With PBEsol, we obtain for Li2FeO3 (Cmc21) (-2% biaxial strain in the (100) plane) (remark: doubtful: the cells may differ in a second way, such as a distortion that only some of them made, so their differences needn't come from the stated change) a lattice parameter a of 9.439 angstrom, a calculated density of 3.064 g/cc, a mean nearest-neighbour distance of 1.803 angstrom, a shortest Li nearest-neighbour distance of 1.897 angstrom, a maximum distance from Li to its first-shell neighbors of 2.072 angstrom and a strain perpendicular to the (100) plane of 4.929 %.
With SevenNet-0 (machine-learned potential), we obtain for L12-ordered Fe3Pt a shear modulus (VRH average) of 29.46 GPa, a Hill Young's modulus EH of 83.16 GPa, an elastic tensor component C11 of 164.3 GPa, an elastic tensor component C12 of 153.0 GPa, an elastic tensor component C44 of 73.42 GPa and a Voigt-Reuss-Hill Poisson ratio ν_VRH of 0.412.
Calculations on B2 PdAl (Pm-3m) with PBEsol yield a density of states within about 0.2 eV of the Fermi energy of 0.319 states/eV per atom and an average vF of 9.740 10⁵ m/s.
With AM05+U, we obtain for Sr2ZrTiO6 (#38) (input geometry with Cm symmetry) a V/N of 13.3 Å³ per atom.
Calculations on CoCu (Cmmm) with PBE yield a calculated density of 8.846 g/cc, a mean nearest-neighbour distance of 2.438 angstrom, a lattice parameter a of 2.636 angstrom, a lattice parameter b of 4.103 angstrom, a c-axis length of 4.252 angstrom and an average of the 14 shortest interatomic distances from the Co site of 2.632 angstrom.
With PBE, we obtain for Sn2ZrTiO6 (#225) a V/N of 13.3 Å³ per atom.
Calculations on NiPd (#99) with PBEsol yield a net spin moment of 0.49 Bohr magnetons per atom.
Calculations on CoNi2Si6 (#71) (+1.5% [100] uniaxial strain) with PBEsol yield a V/N of 12.8 Å³ per atom.
With MACE-MPA-0 (machine-learned potential), we obtain for Sn2O (I41/amd) a V/N of 19.6 Å³ per atom.
With PBEsol, we obtain for indium(III) phosphate (InPO4) (#152) a calculated density of 4.135 g/cc, a mean nearest-neighbour distance of 1.629 angstrom, a lattice parameter a of 4.981 angstrom, a c-axis length of 11.77 angstrom and an average of the 4 shortest interatomic distances from the In site of 2.043 angstrom. Measurements on InPO4 (Cmcm) find a density of 4.9 g/cm³.
Calculations on a 2D sheet of platinum diselenide (PtSe2) (+1% in-plane uniaxial strain perpendicular to the shortest lattice vector) with LDA yield an E_vac − E_VBM of 5.92 eV.
Calculations on Sr2TiNbSe6 (P-3m1) with PBEsol yield a heat of formation of -1.31 eV atom⁻¹.
With PET-OMat-S (machine-learned potential), we obtain for RuCoPtSi6 (#44) (remark: doubtful: it relaxed to a cell whose proportions differ from the given one's by over 8%) a heat of formation of -0.42 eV atom⁻¹.
With r2SCAN, we obtain for Co3Ni4Cu3 (#156) (+1% (0001) biaxial strain) a lattice parameter a of 2.500 angstrom, a c-axis length of 20.30 angstrom, a calculated density of 9.101 g/cc, a mean nearest-neighbour distance of 2.466 angstrom, a shortest Ni nearest-neighbour distance of 2.448 angstrom and a maximum distance from Ni to its first-shell neighbors of 2.529 angstrom.
With PBEsol, we obtain for TiNbNO3 (P21) a heat of formation of -2.50 eV atom⁻¹.
Calculations on zinc-blende cadmium(II) sulfide (#216) (+2% [111] uniaxial strain) with MS2 (remark: without LO-TO splitting) yield a highest Γ-point phonon frequency of 230 1/cm. In experiments on CdS (F-43m), the highest zone-centre phonon is 246 cm⁻¹ (film, 4.1 nm, 100 K, in situ resonant Raman).
Calculations on In2GaAl3N6 (P3m1) with LDA yield a directionally averaged hole effective mass (harmonic mean) of 0.544 m_e.
Calculations on TaVSe5 (Pm) with MACE-MPA-0 (machine-learned potential) yield an incompressibility of 8 GPa.
Calculations on Ge5Si2C (#156) with MACE-MPA-0 (machine-learned potential) yield a V/N of 19.8 Å³ per atom.
Calculations on Ga2BAs3 (Imm2) (-1% biaxial strain in the (010) plane) with PBE yield a maximum distance from As to its first-shell neighbors of 2.482 angstrom and a strain perpendicular to the (010) plane of 0.485 %.
Calculations on rhombohedral lanthanum aluminum oxide (under 2 GPa pressure) with PBEsol yield a V/N of 10.7 Å³ per atom. In experiments on LaAlO3 (R-3c) at ambient pressure, the volume is 11.05 Å³/atom (diffraction).
Calculations on Sn4SSeTe2 (#6) with rev-vdW-DF2 yield a calculated density of 5.986 g/cc, a mean nearest-neighbour distance of 2.838 angstrom, a lattice parameter a of 4.627 angstrom, a lattice parameter b of 4.284 angstrom, a c-axis length of 11.77 angstrom and an interaxial angle β in the conventional cell of 90.29 degrees.
With PBEsol, we obtain for Ge2SiN4 (R3m) a lattice parameter a of 5.710 angstrom, a c-axis length of 13.97 angstrom, a calculated density of 5.793 g/cc, a mean nearest-neighbour distance of 1.867 angstrom, a shortest Ge nearest-neighbour distance of 1.856 angstrom and a maximum distance from Ge to its first-shell neighbors of 2.005 angstrom.
With PBE+U, we obtain for Sr3NiV2O9 (#164) a heat of formation of -2.70 eV atom⁻¹.
Calculations on Cu4ScGa3O8 (#164) with PBE yield a calculated density of 5.605 g/cc, a mean nearest-neighbour distance of 1.907 angstrom, a lattice parameter a of 3.072 angstrom, a c-axis length of 23.07 angstrom and an average of the 6 shortest interatomic distances from the Sc site of 2.082 angstrom.
With Stillinger-Weber (force field), we obtain for CdZnTe2 (Pmc21) a lowest optical phonon frequency at Γ (imaginary shown as negative) of 51.74 1/cm.
Calculations on MnFe3Ni3Co (#25) (under 9 GPa pressure) with WC yield a density of states within about 0.4 eV of the Fermi energy of 1.183 states/eV per atom, a spin polarisation near the Fermi level of -26.69 % and a maximum local spin moment of 2.727 μ_B.
With PBE, we obtain for GeSiC2 (#115) a lowest optical phonon frequency at Γ (imaginary shown as negative) of 285.7 1/cm.
With PBEsol, we obtain for MgZn4S3Se2 (R3m) (-1.6% biaxial strain in the (0001) plane) a conduction-band effective mass of 0.15 m_e.
With PBEsol, we obtain for Pb4SSe3 (#123) (-3% [001] uniaxial strain) a lattice parameter a of 4.286 angstrom, a c-axis length of 11.78 angstrom, a calculated density of 8.428 g/cc, a mean nearest-neighbour distance of 2.927 angstrom, a shortest Pb nearest-neighbour distance of 2.885 angstrom and a maximum distance from Pb to its first-shell neighbors of 3.031 angstrom.
With PBEsol, we obtain for FePtCdPb (P4mm) a calculated density of 13.29 g/cc, a mean nearest-neighbour distance of 2.812 angstrom, a lattice parameter a of 3.336 angstrom, a c-axis length of 6.407 angstrom and an average of the 14 shortest interatomic distances from the Pt site of 3.047 angstrom.
With LDA, we obtain for In2GaAlS6 (#146) (remark: doubtful: it includes the strain energy of another functional's geometry) a heat of formation of -0.77 eV atom⁻¹.